Computed values

Task: estimate the MACE-MPA-0 (machine-learned potential) result for hexagonal ZrNbVN3 in P6_322, hexagonal.
Answer: elastic stiffness coefficient c44 91.37 GPa, Poisson's ratio from the Hill-averaged bulk and shear moduli 0.328, polycrystalline longitudinal elastic wave velocity vl 7.721 km s⁻¹, vt (polycrystal) 3.909 km s⁻¹ and θD from elastic constants 588.0 K

Q: What does r²SCAN give for tetragonal InGa4Bi5 in I-4m2, tetragonal?
A: The lowest optical phonon frequency at Γ (imaginary shown as negative) is 26.32 cm^-1.

Q: What does HISS give for monoclinic SrCu2Ga in C2/m, monoclinic?
A: The lowest optical phonon frequency at Γ (imaginary shown as negative) is 67.99 cm^-1.

Task: estimate the optB88-vdW result for monoclinic AgGeSeS2 in C2/m, monoclinic (-1.5% isotropic strain within the (001) plane).
Answer: DOS within ~0.2 eV of EF 0.572 states/eV per atom

Task: estimate the HSE result for tetragonal La2Rh4NiPtB2 in I4/mmm, tetragonal.
Answer: E_form -0.86 eV/atom

Task: estimate the PET-OMat-S (machine-learned potential) result for monoclinic Ba2V3O9 in P2_1, monoclinic (under uniaxial strain of +2.25% in the [001] direction).
Answer: energy relative to the unstrained structure 2.452 meV atom⁻¹ and applied uniaxial stress (σ > 0 for tension) 2.170 GPa

Q: What does r²SCAN give for rhombohedral CsIrS2 in R3m, rhombohedral?
A: The a is 3.755 Å, the unit-cell edge length c is 22.25 Å, the D_calc is 7.139 g/cm3 and the mean distance to the closest neighbouring atom is 2.656 Å.

Q: What does r2SCAN+D4 give for orthorhombic Cd2Mg2S3Se in Pmm2, orthorhombic?
A: The lowest optical phonon frequency at Γ (imaginary shown as negative) is 45.82 cm^-1, the mean clamped-ion dielectric constant is 4.693 and the directionally averaged long-wavelength refractive index is 2.166.

Q: What does HISS give for monoclinic In4GaN5 in C2/m, monoclinic?
A: The volume per atom is 11.6 Å³ per atom.

Task: estimate the SevenNet-0 (machine-learned potential) result for hexagonal BaPb5Sr2Ta4O18 in P-6, hexagonal.
Answer: volume per atom 16.7 Å³ per atom

Q: What does RS-DDH+SOC give for tetragonal Ag2BiGaTe4 in I-4, tetragonal?
A: The computed min. direct gap is 0.910 eV.

Task: estimate the GGA-PBEsol result for PdIn2 in I4/mcm (remark: doubtful).
Answer: DOS within ~0.2 eV of EF 0.367 states/eV per atom

Task: estimate the PET-OMat-S (machine-learned potential) result for SrRuO3 in I4/mcm (+1% biaxial strain in the (110) plane, other dimensions held).
Answer: energy relative to the unstrained structure 2.907 meV atom⁻¹ and direction-averaged in-plane stress σip (positive for tension) 3.667 GPa

Q: What does LDA+SOC give for orthorhombic Co4Ni in Immm, orthorhombic (+2.4% isotropic strain within the (100) plane)?
A: The net magnetization is 1.41 μB/atom.

Q: What does DFT-LDA give for trigonal GaPbO3 in P-31m, trigonal (remark: without LO-TO splitting)?
A: The highest phonon wavenumber at q = 0 (without LO–TO splitting) is 658 cm^-1.

Task: estimate the HISS result for orthorhombic CoCuAl2 in Pmc2_1, orthorhombic (remark: doubtful).
Answer: DOS within ~0.2 eV of EF 0.242 states/eV per atom

Task: estimate the DD-r2SCANH result for cubic NaMoTl2F6 in Fm-3m, cubic (under biaxial strain of +2% in the (111) plane, other dimensions fixed).
Answer: computed energy gap 4.56 eV

Q: What does SevenNet-0 (machine-learned potential) give for cubic Ti2Ru6B in Fm-3m, cubic?
A: The E_form is -0.35 eV/atom.

Q: What does HSE give for tetragonal Zr2Ir in I4/mcm, tetragonal (shear strain of +4.5% between the [100] and [001] directions)?
A: The lowest optical phonon frequency at Γ (imaginary shown as negative) is 86.29 cm^-1.

Task: estimate the PET-OMat-S (machine-learned potential) result for rhombohedral Al4P2AsSb in R3m, rhombohedral.
Answer: E_form -0.42 eV/atom

Task: estimate the MACE-MPA-0+D3(BJ) (machine-learned potential) result for SrAgBi in P63/mmc.
Answer: lowest optical phonon frequency at Γ (imaginary shown as negative) -36.24 cm^-1

Task: estimate the PET-MAD-S 1.6 (machine-learned potential) result for Ga5PAs2Sb2 in R3m (remark: without LO-TO splitting).
Answer: highest phonon wavenumber at q = 0 (without LO–TO splitting) 349 cm^-1

Q: What does HSE give for orthorhombic Mg2IrCuN2 in Pmmm, orthorhombic (remark: without LO-TO splitting)?
A: The highest phonon wavenumber at q = 0 (without LO–TO splitting) is 1076 cm^-1.

Q: What does SevenNet-l3i5+D3(BJ) (machine-learned potential) give for orthorhombic LiTiNO in Pmmn, orthorhombic?
A: The shear modulus (VRH average) is 97.47 GPa, the Young's modulus (Voigt–Reuss–Hill average) is 240.3 GPa, the Poisson's ratio from the Hill-averaged bulk and shear moduli is 0.233, the polycrystalline longitudinal elastic wave velocity vl is 8.425 km s⁻¹, the vt (polycrystal) is 4.971 km s⁻¹ and the θD from elastic constants is 790.5 K.

Task: estimate the GFN1-xTB (tight binding) result for NiSi2 in Fm-3m (+2% biaxial strain in the (001) plane, other dimensions held).
Answer: energy relative to the unstrained structure 6.792 meV atom⁻¹ and direction-averaged in-plane stress σip (positive for tension) 3.423 GPa

Task: estimate the PET-OMAD-S (machine-learned potential) result for monoclinic Sr3CaHg8 in Cm, monoclinic.
Answer: shear modulus (VRH average) 15.10 GPa, Young's modulus (Voigt–Reuss–Hill average) 40.17 GPa, maximum phonon frequency at Γ (simulation cell) 161.6 cm^-1, ΔH_mix relative to CaHg2 (Imma) and SrHg2 (Imma) 1.298 meV atom⁻¹, Poisson's ratio from the Hill-averaged bulk and shear moduli 0.330 and polycrystalline longitudinal elastic wave velocity vl 2.447 km s⁻¹

Q: What does HSEsol give for orthorhombic ZnGeO3 in Amm2, orthorhombic (under uniaxial strain of +1% in the [010] direction)?
A: The computed min. direct gap is 3.205 eV.

Task: estimate the Stillinger-Weber (force field) result for 8H-ZnS (-2.4% isotropic strain within the (10-10) plane) (remark: without LO-TO splitting).
Answer: highest phonon wavenumber at q = 0 (without LO–TO splitting) 481 cm^-1
Measurements on unstrained ZnS (F-43m) find a highest zone-centre phonon of 276.9 cm⁻¹ (inelastic neutron scattering at room temperature).

Task: estimate the WC result for tetragonal SnPb2CGe2 in I-4m2, tetragonal (shear strain of +5.4% between the [001] and [110] directions).
Answer: lowest optical phonon frequency at Γ (imaginary shown as negative) 34.53 cm^-1

Task: estimate the r²SCAN result for tetragonal NbRh2Zn in I4/mmm, tetragonal.
Answer: DOS within ~0.2 eV of EF 0.351 states/eV per atom, Fermi velocity averaged over the Fermi surface 5.912 10⁵ m/s, ħω_p (directional average) 4.839 eV, in-plane Drude plasma frequency 2.852 eV, ωp ∥ c 7.348 eV and ρ × λ (directional average) 13.48 10⁻¹⁶ Ω m²

Q: What does MACE-MPA-0 (machine-learned potential) give for orthorhombic BeZnSe2 in Pna2_1, orthorhombic?
A: The volume per atom is 20.5 Å³ per atom.

Task: estimate the r2SCAN+D3(BJ)-ATM result for post-perovskite CaSnO3 (under uniaxial strain of +1% in the [100] direction).
Answer: total (electronic + ionic) dielectric constant 12.5
As measured, unstrained CaSnO3 (Pnma) has a static permittivity of 14 (ceramic).